formula & space group & method & remark & volume [Å^3/atom] & experimental value \\
\hline
monoclinic Be$_2$Hg$_8$Se$_6$TeS$_3$ & No. 5 & PBEsol & - & 25.7 & - \\
monoclinic FeCo$_4$Pd$_3$Pt$_3$Cu & No. 6 & HSE06 & doubtful: the cell isn't fully relaxed & 14.0 & - \\
rhombohedral Hf$_8$Al$_3$GaN$_4$ & No. 166 & PET-OMat-S (machine-learned potential) & - & 15.8 & - \\
cubic Al$_4$As$_3$P & No. 221 & SevenNet-0 (machine-learned potential) & - & 18.1 & - \\
CdPbP2 & I-42d & LAK & - & 28.5 & - \\
orthorhombic BaSr$_2$CaS$_4$ & No. 65 & WC & - & 26.9 & - \\
rhombohedral Rh$_2$Co$_5$Ni & No. 160 & PBEsol & - & 11.4 & - \\
orthorhombic potassium metatantalate & No. 38 & optB88-vdW & - & 12.9 & KTaO3 (Pm-3m): volume = 12.69 Å³/atom (298 K, diffraction) \\
orthorhombic Hg$_4$MgSe$_4$Te & No. 44 & SOGGA11 & - & 33.0 & - \\
tetragonal CaZn$_2$Al$_2$ & No. 129 & PET-OMat-S (machine-learned potential) & - & 19.7 & - \\
tetragonal carborundum & No. 136 & r²SCAN+D3(BJ) & - & 10.7 & SiC (R3m): volume = 10.33 Å³/atom (diffraction) \\
tetragonal MnRh$_5$Cu$_2$ & No. 139 & PBEsol & - & 12.8 & - \\
tetragonal Fe$_5$Co$_2$Pt$_2$Ni & No. 99 & MACE-MPA-0 (machine-learned potential) & - & 12.7 & - \\
monoclinic Bi$_3$As$_5$Te$_6$ & No. 6 & r2SCAN & - & 30.5 & - \\
hexagonal tungsten(VI) sulfide & No. 191 & r2SCAN & - & 27.6 & - \\
Co2Ga2Ge & P-3m1 & r2SCAN & - & 13.3 & - \\